Simulation summary

Formula, Space group, System, Functional, Remark, Result, measured
ordered Ga₀.₂Al₀.₈Sb, "R3m, rhombohedral", +1.5% biaxial strain in the (0001) plane, LDA, -, average electron effective mass 0.07 m_0, -
PdTiGe, "P4/nmm, tetragonal", -, PBEsol, -, cell volume per atom 15.5 A^3/atom, "PdTiGe (P-62m): volume 15.52 Å³/atom (293 K, diffraction)"
ZrPbS₃, "R3m, rhombohedral", -, optB88-vdW, -, formation energy per atom -1.27 eV per atom, -
Mo₃ZrTe₈, "Pm, monoclinic", +2.4% uniaxial strain along [001], rVV10, -, maximum first-shell bond length around molybdenum 3.116 Å; average transverse strain -0.547 %, -
Hf₃PbBa₂O₉, "P4/mmm, tetragonal", -, r²SCAN, doubtful: it includes the strain energy of another functional's geometry, formation energy per atom -3.45 eV per atom, -
ordered Zr₀.₂₅Ti₀.₇₅Si, "Cmc2₁, orthorhombic", -, PBEsol, -, formation energy per atom -0.87 eV per atom, -
CdZn2S3, P3m1, "+1.6% biaxial strain in the (0001) plane, other dimensions held", PBE, -, direction-averaged hole mass m_h (harmonic mean) 0.455 m_0, -
Sn3Ge3N8, Pm, "+2.25% biaxial strain in the (001) plane, other dimensions held", BLYP, doubtful, direction-averaged hole mass m_h (harmonic mean) 8.871 m_0, -
In2Sn2O7, Fd-3m, -, HSE06@PBE, -, calculated lowest direct bandgap 2.006 eV, -
titania, "P4₂/nmc, tetragonal", -, GW (G₀W₀@PBE), -, calculated bandgap 3.84 eV, TiO2 (phase not stated): band gap 3.2 eV (pure)
ordered MgGe₀.₅Si₀.₅N₂, "Pc, monoclinic", +0.8% uniaxial strain along [100], PET-MAD-S 1.6+D3(BJ) (machine-learned potential), -, total energy per atom referenced to zero strain 0.579 meV per atom; tension-positive uniaxial stress 2.146 GPa, -
magnesium metasilicate, "C2/m, monoclinic", -, PBEsol, -, average electron effective mass 0.39 m_0, -
NiRhMnGe, "F4̄3m, cubic", on the lattice of MnRhNiSn, PBE, -, magnetization M 1.12 μB/atom, -
ordered Hf₀.₅Ti₀.₅Se₂, -, nanosheet, LDA+SOC, doubtful, density of states N(E) averaged over approximately E_F ± 0.2 eV 0.164 states/eV per atom, -
niobium phosphide, "I4₁md, tetragonal", -, PBEsol, -, C44 100.4 GPa; polycrystalline Poisson's ratio ν (Hill average) 0.273; longitudinal sound velocity v_l (polycrystalline) 7.240 km/s; v_t (polycrystal) 4.044 km/s; Θ_D (elastic) 537.1 K, "C44 109 GPa (tetragonal non-centrosymmetric, single crystal, 77 K, ultrasound pulse-echo)"
ordered AuAl₁.₂₅Ga₀.₇₅, "P4̄2m, tetragonal", P-42m order with 58% unlike pairs, SCAN, doubtful: it includes the strain energy of another functional's geometry, energy difference ΔE with respect to the P4̄3m ordered configuration 5.288 meV per atom, -